DFT results

Crystal	Symmetry	Functional	Theoretical band gap [eV]	experimental value
CaCd₂P₂	P3̄m1	r²SCAN	1.33	band gap = 1.58 eV (powder, photoluminescence)